In experiments on MnS2 (Pa-3), the formation enthalpy is -210 kJ/mol (298 K, thermochemical tables). r2SCAN-L predicts that MnS2 (P-3m1, #164) (remark: doubtful: it includes the strain energy of another functional's geometry) has an enthalpy of formation of -0.77 eV/atom.
HSE06+D3(BJ) gives ordered CrS1.5Se0.5 (P3m1, #156) a calculated E_g^dir of 0.835 eV.
MGGAC predicts that Cd3CrTe4 (P-43m, #215) (with the lattice vectors of CrCu3Te4) has a DOS near E_F (about ±0.2 eV) of 0.395 states/eV per atom, a spin polarization near the Fermi level of 95.57 % and a max. atomic spin moment m_s of 4.041 Bohr magnetons.
HSE06 predicts that ZnSnPbSe3 (P21/m, #11) has a V/N of 29.2 Å³ per atom.
WC gives Co4NiAl3 (P4mm) a DOS near E_F (about ±0.2 eV) of 0.559 states/eV per atom, a spin polarization near the Fermi level of -21.22 % and a max. atomic spin moment m_s of 1.777 Bohr magnetons.
LDA gives Zn3Au5PdMg3 (Imm2, #44) a DOS near E_F (about ±0.4 eV) of 0.254 states/eV per atom.
PBEsol gives ZnPbSe2 (I-42d, #122) a calculated density of 6.983 g/cm^3, an average distance from each atom to its closest neighbor of 2.576 Å, an a of 7.031 Å, a lattice constant c of 8.285 Å and an average of the 4 shortest interatomic distances from the Pb site of 2.983 Å.
PBEsol predicts that ordered Zr0.8Ti0.2Mg (P4/mmm, #123) (+2% biaxial strain parallel to (001)) has a DOS near E_F (about ±0.2 eV) of 0.694 states/eV per atom, an elastic strain energy of 2.045 meV per atom and a mean biaxial stress (tension positive) of 0.848 GPa.